Calculated properties

HSE06@PBE gives trigonal Be2CaAs2 (space group P-3m1) (+1% uniaxial strain along [0001]) a calculated smallest direct gap of 2.118 eV.
r²SCAN gives Al2AsSb (space group R3m) (+1.6% biaxial strain in the (0001) plane) (remark: doubtful: it includes the strain energy of another functional's geometry) an energy relative to the unstrained cell of 11.87 meV/atom.
PBEsol predicts that LuTaO4 (space group Imm2) has an energy relative to the Cmmm order of 21.54 meV/atom.
r²SCAN predicts that tetragonal Mo2Pb3O7 (space group I4/mmm) has a volume of 13.8 Å³ per atom.
PBE predicts that a two-dimensional structure of molybdenum ditelluride (MoTe2) has a mean in-plane Young's modulus of the sheet of 78.80 N/m.
PBEsol predicts that monoclinic ordered ZnGa0.5Al1.5O4 (space group Cm) (+3% uniaxial strain along [010]) (remark: doubtful) has a hole mass (harmonic mean over directions) of 1.468 m_e.
PBEsol gives rhombohedral ordered Hf0.6Zr0.4C (space group R-3m) (+2% uniaxial strain along [0001]) a density of states within about 0.2 eV of the Fermi level of 0.149 states/eV per atom, an energy relative to the unstrained cell of 6.221 meV/atom and a uniaxial stress, positive in tension of 8.160 GPa.
PET-OMat-S (machine-learned potential) gives hexagonal nickel ditelluride (NiTe2) (space group P63/mmc) (remark: doubtful: it includes the strain energy of another functional's geometry) a formation energy of -0.09 eV per atom. Experimentally, NiTe2 (P-3m1) has a formation enthalpy of -21 kcal/mol (298 K).
MS2 gives rhombohedral scandium aluminate (ScAlO3) (space group R3c) (remark: doubtful) a mean electron effective mass of 2.80 electron masses.
PET-OMAD-S (machine-learned potential) gives 2H-copper indium oxide (space group P63/mmc) (remark: without LO-TO splitting) a highest zone-center phonon frequency of 705 cm⁻¹. In experiments on CuInO2 (3-layer polytype, R-3m), the highest zone-centre phonon is 678 cm⁻¹ (powder, Raman).
PBEsol gives orthorhombic Co3Pd2PtSi3 (space group Amm2) a net magnetic moment of 0.18 μB per atom.
MACE-MPA-0 (machine-learned potential) predicts that tetragonal ScLaMgO4 (space group I4mm) has a lowest optical phonon at the zone centre (negative if imaginary) of -215.6 cm⁻¹.
PBEsol gives a sheet of ScInSe2Te (remark: doubtful) an electron affinity of 5.37 eV.
PBE predicts that cubic SrVO3 (space group Pm-3m) (-1.5% biaxial strain in the (110) plane, other dimensions held) (remark: doubtful) has a net magnetic moment of 0.06 μB per atom.
PBE+D3(BJ) gives InGaS2 (space group P-6m2) a formation energy of -0.65 eV per atom.
r²SCAN predicts that orthorhombic zirconium silicate (ZrSiO4) (space group P21212) has a volume of 10.1 Å³ per atom. Experimentally, ZrSiO4 (I41/amd) has a volume of 10.95 Å³/atom (diffraction).
r²SCAN predicts that monoclinic SnZr2Pb3O9 (space group Pm) has a density of 8.189 g/cm³, a mean distance to the nearest neighbour of 2.105 Å, a lattice constant a of 5.963 Å, a lattice constant b of 4.129 Å, a lattice constant c of 9.279 Å and a β of the conventional cell of 108.7 °.
rev-vdW-DF2 gives orthorhombic ordered Sn0.5Si0.5O2 (space group Cmmm) (+1.5% biaxial strain in the (001) plane) an energy relative to the unstrained cell of 5.234 meV/atom and a mean in-plane stress, positive in tension of 5.314 GPa.
PBEsol gives MgCu4Sn (space group F-43m) (+2% uniaxial strain along [110]) a volume of 14.2 Å³ per atom.
LAK gives tetragonal AgNaSe (space group I4/mmm) (remark: doubtful: the cell isn't fully relaxed) a hole mass (harmonic mean over directions) of 1.049 m_e.
WC gives orthorhombic hafnium silicate (HfSiO4) (space group Cmmm) a hole mass (harmonic mean over directions) of 1.699 m_e.
SevenNet-0 (machine-learned potential) gives orthorhombic ordered In1.5Al0.5BSb3 (space group C222) (remark: doubtful: it relaxed to a cell whose proportions differ from the given one's by over 8%) an elastic Debye temperature of 153.4 K.
PBEsol predicts that trigonal B3NPAs (space group P3m1) has a lowest optical phonon at the zone centre (negative if imaginary) of 159.9 cm⁻¹.
PBEsol gives monoclinic ordered Si0.5Ge2.5N4 (space group Pm) (+0.75% biaxial strain in the (010) plane) a mean electron effective mass of 0.27 electron masses.